SrMg2As2 [P-3m1], (11-20) surface, 4.4 Å film / DFT (PBEsol) / calculated lowest direct band-gap energy E<sub>dir</sub>: 1.398 eV
(11-20) ordered In<sub>0.75</sub>Ga<sub>0.25</sub>As surface [P3m1, #156], film 4.2 angstroms in thickness / hybrid DFT (HSE06) / calculated lowest direct band-gap energy E<sub>dir</sub>: 2.489 eV [expt.: bulk In0.75Ga0.25As (alloy, F-43m): band gap = 0.57 eV (13 K, photoluminescence)]
(11-20) BaIrAlO<sub>6</sub> surface [P312, #149], film 7.6 angstroms in thickness / HSEsol / calculated lowest direct band-gap energy E<sub>dir</sub>: 1.040 eV
(1 0 1) tetragonal calcium dichloride surface, film 10.4 angstroms in thickness / DFT (r2SCAN) / calculated lowest direct band-gap energy E<sub>dir</sub>: 5.792 eV [expt.: bulk CaCl2 (Pnnm): band gap = 10.5 eV (single crystal, XPS and quantum yield)]
KNaTeBr6 [P312], (11-20) surface, 11.0 Å film / HISS / calculated lowest direct band-gap energy E<sub>dir</sub>: 2.233 eV
BaThSb<sub>2</sub> [R-3m, #166] / hybrid DFT (HSE06) / calculated lowest direct band-gap energy E<sub>dir</sub>: 0.730 eV
(1 0 0) BaCaZnP<sub>2</sub> surface [Cmc2<sub>1</sub>, #36], film 6.3 angstroms in thickness / hybrid DFT (HSE06) / calculated lowest direct band-gap energy E<sub>dir</sub>: 1.284 eV
(0 0 1) RhBiSe surface [P2<sub>1</sub>3, #198], film 6.3 angstroms in thickness / hybrid DFT (HSE06) / calculated lowest direct band-gap energy E<sub>dir</sub>: 0.323 eV
(0 1 0) zirconium oxide surface [C2/m, #12], film 7.4 angstroms in thickness / hybrid DFT (HSE06) / calculated lowest direct band-gap energy E<sub>dir</sub>: 5.118 eV [expt.: bulk ZrO2 (monoclinic, P21/c): smallest direct gap = 5.3 eV (electron energy loss spectroscopy)]
(0 1 0) K<sub>4</sub>ThO<sub>4</sub> surface [C2/m, #12], film 5.6 angstroms in thickness / HSEsol+SOC / calculated lowest direct band-gap energy E<sub>dir</sub>: 1.482 eV
Mg2Zn3SSe4 [Imm2], (100) surface, 8.0 Å film / HISS / calculated lowest direct band-gap energy E<sub>dir</sub>: 3.641 eV
(1 0 0) RbNa<sub>2</sub>TaSe<sub>4</sub> surface [I-42m, #121], film 15.1 angstroms in thickness / hybrid DFT (HSE06) / calculated lowest direct band-gap energy E<sub>dir</sub>: 2.816 eV
(0 1 0) lithium metaplumbate surface [C2/c, #15], film 13.9 angstroms in thickness / HSEsol / calculated lowest direct band-gap energy E<sub>dir</sub>: 2.598 eV
Cu<sub>2</sub>HfS<sub>2</sub>Se [C2/m, #12] / DFT (PBEsol) / calculated lowest direct band-gap energy E<sub>dir</sub>: 0.757 eV
(11-20) SrIn<sub>2</sub>P<sub>2</sub> surface [R-3m, #166], film 6.1 angstroms in thickness / HSEsol / calculated lowest direct band-gap energy E<sub>dir</sub>: 0.252 eV
CuHg2BS4 [I-4] / HSE12+SOC / calculated lowest direct band-gap energy E<sub>dir</sub>: 1.595 eV
WMoSTe<sub>3</sub> [P2<sub>1</sub>/m, #11], 2D sheet, 1-layer / hybrid DFT (HSE06) / calculated lowest direct band-gap energy E<sub>dir</sub>: 1.618 eV
(0 1 0) Rh2O3(II)-type indium sesquioxide surface, film 8.3 angstroms in thickness / DFT (r2SCAN) / calculated lowest direct band-gap energy E<sub>dir</sub>: 0.739 eV [expt.: bulk In2O3 (bixbyite, Ia-3): band gap = 2.9 eV (direct)]
(1 0 0) Cd<sub>3</sub>Zn<sub>2</sub>S<sub>2</sub>Te<sub>3</sub> surface [Imm2, #44], film 4.3 angstroms in thickness / HISS / calculated lowest direct band-gap energy E<sub>dir</sub>: 2.479 eV
TlCl2Br [Cm], sheet, 2 layers / rVV10 / calculated lowest direct band-gap energy E<sub>dir</sub>: 1.405 eV
(0 1 0) AuAlS<sub>2</sub> surface [P2/c, #13], film 7.1 angstroms in thickness / r2SCAN+rVV10 / calculated lowest direct band-gap energy E<sub>dir</sub>: 1.911 eV
(11-20) AcScTeO<sub>6</sub> surface [P312, #149], film 5.4 angstroms in thickness / r2SCAN+rVV10 / calculated lowest direct band-gap energy E<sub>dir</sub>: 2.819 eV
(11-20) YScCSe surface [R3m, #160], film 7.1 angstroms in thickness / GW (G₀W₀@r2SCAN) / calculated lowest direct band-gap energy E<sub>dir</sub>: 2.108 eV
(1 0 0) AgZn<sub>2</sub>GaO<sub>4</sub> surface [I-42m, #121], film 9.6 angstroms in thickness / HISS / calculated lowest direct band-gap energy E<sub>dir</sub>: 2.749 eV
(0 1 0) BaScAuSe<sub>3</sub> surface [P2<sub>1</sub>/m, #11], film 6.1 angstroms in thickness / hybrid DFT (HSE06) / calculated lowest direct band-gap energy E<sub>dir</sub>: 1.839 eV
(10-10) BaTlSb surface [P6<sub>3</sub>mc, #186], film 8.4 angstroms in thickness / HISS / calculated lowest direct band-gap energy E<sub>dir</sub>: 0.747 eV
(1 1 0) KAg<sub>3</sub>Te<sub>2</sub> surface [C2/m, #12], film 13.0 angstroms in thickness / hybrid DFT (HSE06) / calculated lowest direct band-gap energy E<sub>dir</sub>: 1.517 eV
(1 1 0) Pb<sub>3</sub>SnSe<sub>4</sub> surface [P4/mmm, #123], film 15.1 angstroms in thickness / DFT (PBEsol) / calculated lowest direct band-gap energy E<sub>dir</sub>: 0.241 eV
(0 1 0) Ba<sub>2</sub>CN<sub>2</sub>Br<sub>2</sub> surface [C2/m, #12], film 4.6 angstroms in thickness / hybrid DFT (HSE06) / calculated lowest direct band-gap energy E<sub>dir</sub>: 4.170 eV
BaSn<sub>2</sub>O<sub>3</sub> [Imma, #74] / hybrid DFT (HSE06) / calculated lowest direct band-gap energy E<sub>dir</sub>: 1.447 eV
(1 0 0) Ga<sub>3</sub>AlBAs<sub>5</sub> surface [Imm2, #44], film 7.7 angstroms in thickness / hybrid DFT (HSE06) / calculated lowest direct band-gap energy E<sub>dir</sub>: 1.415 eV
BeCdSSe [P3m1], (11-20) surface, 13.3 Å film / r2SCAN+rVV10 / calculated lowest direct band-gap energy E<sub>dir</sub>: 1.949 eV